First-principles data

compound  symmetry  functional  result  measured
GdScO2  R-3m, rhombohedral  r²SCAN  band-gap shift per unit pressure 0.7 meV/GPa; calculated band-gap deformation potential dE_g/d ln V -0.09 eV; calculated rate of change of the minimum vertical gap with the natural logarithm of volume -0.36 eV; slope of ln(magnetic moment) vs. ln(volume) 0.02; K 117 GPa  -
A-type europium(III) oxide  -  r²SCAN  band-gap shift per unit pressure 5.2 meV/GPa; calculated band-gap deformation potential dE_g/d ln V -0.65 eV; calculated rate of change of the minimum vertical gap with the natural logarithm of volume -0.75 eV; slope of ln(magnetic moment) vs. ln(volume) 0.10; K 125 GPa  Eu2O3 (cubic C-type, Ia-3): bulk modulus = 142 GPa (powder, high-pressure synchrotron XRD)
K6OSe2  P-3m1  r2SCAN+rVV10  band-gap shift per unit pressure 121 meV/GPa; calculated band-gap deformation potential dE_g/d ln V -2.71 eV; calculated rate of change of the minimum vertical gap with the natural logarithm of volume -2.71 eV; K 22.3 GPa  -
LaYCu2O2S2  P4mm, tetragonal  r²SCAN  band-gap shift per unit pressure 48.2 meV/GPa; calculated band-gap deformation potential dE_g/d ln V -4.45 eV; calculated rate of change of the minimum vertical gap with the natural logarithm of volume -4.45 eV; K 92.5 GPa  -
InNb3(PO4)6  R3, rhombohedral  r²SCAN  band-gap shift per unit pressure 43.0 meV/GPa; calculated band-gap deformation potential dE_g/d ln V -2.46 eV; calculated rate of change of the minimum vertical gap with the natural logarithm of volume -2.60 eV; K 57.4 GPa  -
ZnSnO3 (zinc metastannate)  Pnma, orthorhombic  r²SCAN  band-gap shift per unit pressure 39.5 meV/GPa; calculated band-gap deformation potential dE_g/d ln V -7.64 eV; calculated rate of change of the minimum vertical gap with the natural logarithm of volume -7.40 eV; K 193 GPa  -
trirutile-type Li2MoF6  P42/mnm  r2SCAN+U  band-gap shift per unit pressure -7.8 meV/GPa; calculated band-gap deformation potential dE_g/d ln V 0.44 eV; calculated rate of change of the minimum vertical gap with the natural logarithm of volume -0.07 eV; slope of ln(magnetic moment) vs. ln(volume) 0.02; K 56.8 GPa  -
BaMn2O4  P21/m  r2SCAN+U  band-gap shift per unit pressure -31.5 meV/GPa; calculated band-gap deformation potential dE_g/d ln V 2.88 eV; calculated rate of change of the minimum vertical gap with the natural logarithm of volume 2.70 eV; slope of ln(magnetic moment) vs. ln(volume) 0.18; K 91.3 GPa  -